1. Re2SSe2Te (No. 156): PBE+D3(BJ) mass density 9.620 g cm⁻³, mean NN distance 2.507 Å, a-axis lattice constant 3.288 Å, c 12.72 Å, mean distance between the rhenium site and the 6 closest atoms 2.544 Å
2. Ba2AsTaO6 (Pmm2): DFT-PBEsol mass density 7.392 g cm⁻³, mean NN distance 2.108 Å, a-axis lattice constant 4.073 Å, lattice parameter b 8.349 Å, c 4.139 Å, mean distance between the arsenic site and the 5 closest atoms 2.064 Å
3. FeCoCuPb (No. 216): DFT-PBE mass density 10.84 g cm⁻³, mean NN distance 2.677 Å, a-axis lattice constant 6.181 Å, mean distance between the iron site and the 8 closest atoms 2.677 Å
4. Sc2YN3 (No. 139): DFT (LDA) mass density 5.078 g cm⁻³, mean NN distance 2.198 Å, a-axis lattice constant 3.248 Å, c 13.69 Å, mean distance between the yttrium site and the 6 closest atoms 2.317 Å
5. Ti2MoCu3 (No. 156): DFT (LDA) mass density 7.980 g cm⁻³, mean NN distance 2.586 Å, a-axis lattice constant 2.624 Å, c 13.34 Å, mean distance between the molybdenum site and the 12 closest atoms 2.704 Å
6. antiperovskite Mn3GaC: DFT-PBE mass density 7.425 g cm⁻³, mean NN distance 2.061 Å, a-axis lattice constant 3.806 Å, mean distance between the carbon site and the 6 closest atoms 1.903 Å; vs experimental value: a = 3.891 Å (polycrystal, X-ray diffraction)
7. TaNiSi2 (No. 25): DFT-PBEsol mass density 9.002 g cm⁻³, mean NN distance 2.408 Å, a-axis lattice constant 3.496 Å, lattice parameter b 13.32 Å, c 4.686 Å, average distance from the Ta site to its first coordination shell 2.797 Å
8. Zn6AlSn (No. 166): DFT-PBE mass density 6.172 g cm⁻³, mean NN distance 2.666 Å, a-axis lattice constant 4.320 Å, c 26.86 Å, mean distance between the tin site and the 8 closest atoms 2.946 Å
9. ordered Si0.625Ge0.375 (No. 215), -1.5% uniaxial strain along [110]: DFT-PBEsol mass density 3.556 g cm⁻³, mean NN distance 2.370 Å, d_min(Ge–first shell) 2.390 Å, maximum distance from Ge to its first-shell neighbors 2.401 Å, mean strain normal to the load axis 0.317 %
10. C15 ZrV2, -1% biaxial strain in the (110) plane: DFT-PBEsol mass density 6.742 g cm⁻³, mean NN distance 2.690 Å, d_min(V–first shell) 2.539 Å, maximum distance from V to its first-shell neighbors 2.608 Å, (110) out-of-plane strain 1.706 %; vs experimental value: unstrained ZrV2 (Fd-3m): density 6.4 g/cm³
11. La4Al3FeO12 (Im-3m), -1.2% biaxial strain in the (001) plane: DFT-PBE mass density 6.691 g cm⁻³, mean NN distance 2.043 Å, d_min(Al–first shell) 1.874 Å, maximum distance from Al to its first-shell neighbors 1.932 Å, (001) out-of-plane strain 1.315 %
12. RuRh (No. 166): DFT-PBE mass density 12.16 g cm⁻³, mean NN distance 2.697 Å, a-axis lattice constant 2.697 Å, c 13.26 Å, shortest interatomic distance involving Rh 2.697 Å
13. MgScCH (No. 123): DFT-PBEsol mass density 2.981 g cm⁻³, mean NN distance 2.154 Å, a-axis lattice constant 3.262 Å, c 4.308 Å, mean distance between the scandium site and the 6 closest atoms 2.256 Å
14. LaScAl2O6 (No. 44): DFT-PBE mass density 5.286 g cm⁻³, mean NN distance 1.974 Å, a-axis lattice constant 5.342 Å, lattice parameter b 7.475 Å, c 5.252 Å, mean distance between the scandium site and the 5 closest atoms 2.173 Å
15. NbCu (P-6m2): DFT (LDA) mass density 9.015 g cm⁻³, mean NN distance 2.701 Å, a-axis lattice constant 2.701 Å, c 4.562 Å, mean distance between the niobium site and the 12 closest atoms 2.732 Å
16. Sn2SbTaO6 (No. 25): r²SCAN+rVV10 mass density 6.851 g cm⁻³, mean NN distance 2.032 Å, a-axis lattice constant 3.876 Å, lattice parameter b 7.961 Å, c 4.996 Å, mean distance between the antimony site and the 5 closest atoms 2.213 Å
17. GaAlN2 (P3m1), P3m1 order with 33% unlike pairs: DFT-PBE mass density 4.624 g cm⁻³, mean NN distance 1.924 Å, a-axis lattice constant 3.172 Å, c 15.42 Å
18. ordered Sn0.5Ge0.5Te (No. 31): rev-vdW-DF2 mass density 6.180 g cm⁻³, mean NN distance 2.887 Å, a-axis lattice constant 4.317 Å, lattice parameter b 11.96 Å, c 4.648 Å, mean distance between the tellurium site and the 3 closest atoms 2.915 Å
19. YVSe2Te2 (P-6m2): PBE+D3(BJ) (remark: not the ground state) mass density 6.045 g cm⁻³, mean NN distance 2.778 Å, a-axis lattice constant 3.860 Å, c 11.78 Å, mean distance between the yttrium site and the 6 closest atoms 2.822 Å
20. Li2CdPd (No. 225): DFT-PBEsol mass density 6.622 g cm⁻³, mean NN distance 2.666 Å, a-axis lattice constant 6.157 Å, mean distance between the palladium site and the 8 closest atoms 2.666 Å
21. LuTaO4 (Immm): DFT-r2SCAN mass density 9.031 g cm⁻³, mean NN distance 2.001 Å, a-axis lattice constant 6.867 Å, lattice parameter b 6.919 Å, c 13.00 Å; vs experimental value: LuTaO4 (phase not stated): density 9.75 g/cm³
22. K4TiSe4 (No. 215): DFT-PBEsol mass density 3.006 g cm⁻³, mean NN distance 2.782 Å, a-axis lattice constant 6.599 Å, mean distance between the potassium site and the 10 closest atoms 3.551 Å
23. Pb2HfZrO6 (P4/mmm): DFT-PBE mass density 8.933 g cm⁻³, mean NN distance 2.252 Å, a-axis lattice constant 5.898 Å, c 4.169 Å, mean distance between the lead site and the 12 closest atoms 2.949 Å
24. beta-lutetium orthoborate: DFT-PBEsol mass density 6.908 g cm⁻³, mean NN distance 1.553 Å, a-axis lattice constant 4.921 Å, c 16.08 Å, mean distance between the lutetium site and the 6 closest atoms 2.230 Å; vs experimental value: a = 4.913, c = 16.214 Å (calcite type); LuBO3 (phase not stated): density 6.9 g/cm³